DFT results

| Compound | Symmetry | System | Functional | Calculated Eg^dir [eV] | experimental value |
|---|---|---|---|---|---|
| CdHgZn2S4 | P3m1 | +1% biaxial strain in the (0001) plane | GLLB-SC | 1.637 | - |
| pyrochlore lutetium stannate | - | - | PBE0 | 5.091 | - |
| YScInN3 | P3m1 | - | HSE06 | 2.515 | - |
| ordered AlP0.5As0.5 | Pm | - | HSE06@PBE | 2.089 | - |
| Al1 La2 O6 Y1 | P-6m2 | - | HSE06@PBE | 5.296 | - |
| Cd1 S3 Zn2 | Imm2 | - | HSE06@PBE | 2.563 | - |
| Cl1 P1 Zr1 | P3m1 | -1.6% (0001) biaxial strain | GW (G0W0 from PBE) | 2.336 | - |
| Li2 Nb1 O6 Ta1 | R-3 | under uniaxial strain of +2.4% in the [0001] direction | GGA-PBE | 3.133 | - |
| ordered In0.5Ga0.5S | R3m | - | GW (G0W0 from PBEsol) | 1.827 | - |
| Ge1 Hf1 O8 Si1 Zr1 | I-4 | under uniaxial strain of -0.8% in the [001] direction | GGA-PBE | 4.287 | - |
| Al1 As1 In3 P3 | Aem2 | under uniaxial strain of -0.5% in the [010] direction | PBE+D3 | 0.913 | - |
| Li1 Na1 Nb2 O6 | R3 | +1.5% biaxial strain parallel to (0001), zero out-of-plane strain | GGA-PBE | 3.225 | - |
| monoclinic NaOH | P21/m | -1% biaxial strain in the (001) plane | r²SCAN | 3.736 | - |
| γ-silicon nitride | Fd-3m | - | PBE0@PBE | 5.375 | band gap = 4.8 eV (c (cubic)) |
| nantokite (copper(I) chloride) | - | under uniaxial strain of +2% in the [001] direction | GW (G0W0 from PBE) | 1.673 | unstrained CuCl (F-43m): band gap = 3.4 eV (4 K) |
| Al2 Ga1 N4 Y1 | P-42m | under +5.4% shear between [110] and [001] | HSE06@PBE | 3.644 | - |